At the HSE06 level, rhombohedral ordered Cd0.6Hg0.4S0.2Se0.8 [R3m, #160] (ε_[0001] = +1%, uniaxial) shows a computed E_g^dir of 0.562 eV.
At the r2SCAN+rVV10 level, C2H9N11O8 [C2/c] (at 1.5 GPa) shows a computed energy gap of 3.1 eV.
According to PET-MAD-S 1.6 (machine-learned potential), hexagonal ordered Si0.5Ge0.5 [P-6m2, #187] (biaxially strained by -1.5% in the (10-10) plane) (remark: without LO-TO splitting) has a highest phonon wavenumber at q = 0 (without LO–TO splitting) of 482 cm⁻¹. In the lab, Si0.5Ge0.5 (diamond-type random alloy, Fd-3m) shows a highest zone-centre phonon of 490 cm⁻¹ (film, 300 K, Raman scattering).
According to LMBJ, trigonal PbSbAsO6 [P312, #149] (fixed BaSbAsO6 cell) has a directionally averaged hole effective mass (harmonic mean) of 0.759 m_0.
According to WC, monoclinic Ba3Ag2P4 [C2/m, #12] (remark: doubtful) has a DOS near E_F (about ±0.2 eV) of 0.324 states/eV per atom.
At the PBEsol level, rhombohedral ScZr2Rh4Zn [R-3m, #166] shows an E_f of -0.8 eV per atom.
At the PBEsol level, monoclinic Ti3SnO8 [P2, #3] (ε_[100] = -0.75%, uniaxial) shows an average volume per atom of 11 Å³ per atom.
According to CHGNet 0.3.0 (machine-learned potential), triclinic ZnTl3AsSe4 [P1, #1] (biaxially strained by +1% in the (001) plane) (remark: doubtful: it relaxed to a cell whose proportions differ from the given one's by over 8%) has a strain-induced change in total energy of 0.113 meV atom⁻¹ and an average in-plane stress (tensile positive) of 0.037 GPa.